Compound & Symmetry & Case & lab value & Theory & V/N [Å³ per atom] \\
\hline
In₂GaAl₂P₅ & R3m & under uniaxial strain of +2.4% in the [1-100] direction & - & DFT (PBEsol) & 22.5 \\
Li₄AgCuAs₂ & R3m & - & - & PET-MAD-S 1.6 (machine-learned potential) & 14.3 \\
ZrTe₂ & P-3m1 & +0.75% (0001) biaxial strain & - & PBE+D3(BJ) & 28.7 \\
ZrTi3Si4 & Pm & - & - & DFT-LDA & 15.0 \\
In₂AlSb₃ & I-4m2 & - & - & PET-OMat-S (machine-learned potential) & 34.3 \\
CuBiNb₂O₆ & Pmm2 & - & - & MACE-MPA-0 (machine-learned potential) & 13.0 \\
Pt₂Ni₃Cu₅ & C2/m & - & - & PET-OMat-S (machine-learned potential) & 12.3 \\
ordered In₀.₅Ga₀.₅Se & R3m & - & - & PBE+D3(BJ) & 26.8 \\
Li₃BiTe₃ & R3c & - & - & DFT (PBEsol) & 27.3 \\
Sc2GeSiO7 & Cm & - & - & DFT (PBE) & 12.3 \\
LiPd₂Pb & Fm-3m & - & volume = 16.26 Å³/atom (diffraction) & AM05 & 16.2 \\
Ba₂ZrSnO₆ & P4/mmm & under uniaxial strain of -1% in the [001] direction & - & PET-OMat-S (machine-learned potential) & 14.9 \\
ordered PbS₀.₅Se₀.₅ & P4/mmm & - & - & PET-OMAD-S (machine-learned potential) & 27.1 \\
Hf2IrNi & P4/mmm & - & - & DFT (PBE) & 16.8 \\
CoPt2Si6 & Immm & - & - & r2SCAN meta-GGA & 14.7 \\
wurtzite Si₀.₅Ge₀.₅ & - & - & - & DFT (PBE) & 21.9 \\
Ga2Al2PSb3 & Pm & +2.25% biaxial strain in the (001) plane & - & MACE-MPA-0+D3(BJ) (machine-learned potential) & 27.2 \\
Ba₂CuSe₃ & P-6 & P = 1.5 GPa & - & r2SCAN meta-GGA & 37.4 \\
VC & P6₃/mmc & wurtzite input cell & VC (Fm-3m): volume = 9.14 Å³/atom (diffraction) & PET-MAD-S 1.6 (machine-learned potential) & 10.5 \\
Hg2SSe & P63mc & - & - & PET-MAD-S 1.6 (machine-learned potential) & 27.9 \\
Bi₂Sb₂Se₃Te₃ & Pm & -0.5% (001) biaxial strain & - & PET-MAD-S 1.6+D3(BJ) (machine-learned potential) & 30.8 \\
TiAl & P-6m2 & - & - & LAK & 16.9 \\
ordered Ta₀.₁₂₅Nb₀.₈₇₅N & Fmm2 & - & - & DFT-LDA & 10.5 \\
CaZrAg₂Pb₂ & P-62m & - & - & r2SCAN meta-GGA & 23.8 \\